With r2SCAN meta-GGA, we obtain for Ag4CuNi4 in C2/m an average distance from Cu to its 8 nearest neighbors of 2.467 Å and an average distance from Ni to its 8 nearest neighbors of 2.493 Å.

With HSE06 hybrid DFT, we obtain for a neutral Hf vacancy (site 1 of 4) in Hf4Nb2TiC7 in Imm2 (28-atom host supercell, chemical potentials taken from the elemental phases) (remark: doubtful: it includes the strain energy of another functional's geometry) an E_f of 8.58 eV.

With DFT (PBEsol), we obtain for the V3WAl2C2 (11-20) surface in P3m1 (d_slab = 7.3 Å) a vacuum work function of 3.97 eV.

Calculations on a sheet of MnPtSe4 in C2/m (number of layers: 2) with rev-vdW-DF2+U (remark: not the ground state) yield a vacuum work function of 5.58 eV.

Calculations on substitutional Au on the Mg site (site 3 of 3) in Mg9In4 in I4/m (sublattice concentration 1/27) with r²SCAN+SOC yield a density of states within about 0.4 eV of the Fermi energy of 0.357 states/eV per atom.

With r²SCAN+rVV10, we obtain for a neutral Al vacancy in Ga2Al2PAs3 in Fmm2 (40-atom host supercell, chemical potentials taken from the elemental phases) an E_f of 4.75 eV.

Calculations on a neutral Si vacancy in CaFe2SiP in I4mm (25-atom cell) with HSEsol yield a spin polarization near the Fermi level of -0.35 % and a largest local spin magnetic moment μ_spin of 2.905 μ_B.

Experiment gives undoped NiMoO4 (P2/c) a band gap of 1.7 eV (polycrystal, 295 K, optical reflectance edge). Calculations on Li substituting for Ni in wolframite-type NiMoO4 in P2/c (1 in 4) with HSE06 hybrid DFT (remark: not the ground state) yield a calculated maximum gap around the Fermi energy of 2.450 eV, a calculated energy gap between occupied and unoccupied states of 0.000 eV, a total spin magnetic moment of the cell of 5 μ_B and a largest local spin magnetic moment μ_spin of 1.585 μ_B.

Calculations on the Nb3MoAl2C2 (11-20) surface in P3m1 (d_slab = 7.7 Å) with HSE06 hybrid DFT (remark: doubtful: it includes the strain energy of another functional's geometry) yield a surface energy per unit area of 2.78 J/m^2.

In the lab, Ca (Fm-3m) shows a work function of 2.8 eV (polycrystal, averaged literature data). With optB86b-vdW, we obtain for the hcp calcium (0001) surface (d_slab = 12.8 Å) a vacuum work function of 3.22 eV.

Calculations on the Cu3GeO4 (110) surface in Pmn21 (d_slab = 8.3 Å) with HSE12 yield a net magnetization of 0.12 μB per atom.

With DD-r²SCANH, we obtain for Zr substituting for Al (site 1 of 2) in SrAl4O7 in C2/c (1 in 8) (remark: doubtful: differences from other cells or methods may come from unequal k-meshes, smearings or other settings) a largest local spin magnetic moment μ_spin of 0.305 μ_B.

Calculations on the (010) surface of Cd2HgTe3 in Imm2 (6.9 Å film) with SevenNet-l3i5 (machine-learned potential) yield a surface energy per unit area of 0.18 J/m^2.

With r2SCAN meta-GGA, we obtain for the (11-20) surface of PdNi3In6 in P3m1 (8.8 Å film) a vacuum work function of 4.39 eV.

Calculations on substitutional Ni on the Cu site in Sr2CuCrO3S in P4/nmm (25% Ni doping) with r2SCAN meta-GGA yield a unit-cell edge length a of 3.893 Å, a lattice constant c of 15.42 Å, a mean distance between the dopant and its 4 nearest neighbours of 2.364 Å and a ΔV_atom/V_atom of -0.255 %.

Calculations on Co substituting for Fe in FeIrO4 in I41md (1 in 4) with r2SCAN meta-GGA yield a unit-cell edge length a of 6.210 Å, a lattice constant c of 6.017 Å, a mean distance between the dopant and its 6 nearest neighbours of 1.899 Å and a ΔV_atom/V_atom of -0.261 %.

With PET-OMat-S (machine-learned potential), we obtain for CaPtZn2 in R3m a cell volume per atom of 21.1 Å3/atom.

With HISS, we obtain for substitutional In on the Hf site in HfSn3S7Te in P3m1 (sublattice concentration 1/4) a density of states within about 0.4 eV of the Fermi energy of 0.147 states/eV per atom.

Calculations on a neutral Mo vacancy (site 3 of 3) in WMo3S2Te6 in Cm (24-atom host supercell, chemical potentials taken from the elemental phases) with rev-vdW-DF2 (remark: doubtful: it includes the strain energy of another functional's geometry) yield an E_f of 3.00 eV.

Calculations on substitutional Lu on the Sr site in Sr2VNbO6 in C2/m (sublattice concentration 1/6) with TM yield a density of states within about 0.4 eV of the Fermi energy of 0.264 states/eV per atom, a spin polarization near the Fermi level of 69.25 %, a total spin magnetic moment of the cell of 6.978 μ_B and a largest local spin magnetic moment μ_spin of 1.841 μ_B.

With r²SCAN+rVV10, we obtain for a sheet of SnGeTe2 in R3m (1-layer-thick film) a cleavage energy Ecl of 0.42 J/m^2.

Calculations on Mn2Al5Ga in Cmmm with DFT (PBEsol) yield a mixing enthalpy with respect to I4/mmm MnAl3 and I4/mmm MnGa3 of -9.672 meV atom⁻¹, a νH of 0.240, a longitudinal sound speed in the polycrystalline material of 6.944 km s⁻¹, a shear sound speed (polycrystalline) of 4.062 km s⁻¹ and a Debye temperature derived from elastic moduli of 559.9 K.

Calculations on a (001) slab of rubidium tetrabromoaurate (RbAuBr4) in P21/c (d_slab = 8.7 Å) with sX-LDA yield a calculated lowest direct bandgap of 2.036 eV.

Calculations on substitutional Nb on the Ta site in TaW7 in P-4m2 (sublattice concentration 1/4) with HISS yield a density of states within about 0.4 eV of the Fermi energy of 0.397 states/eV per atom.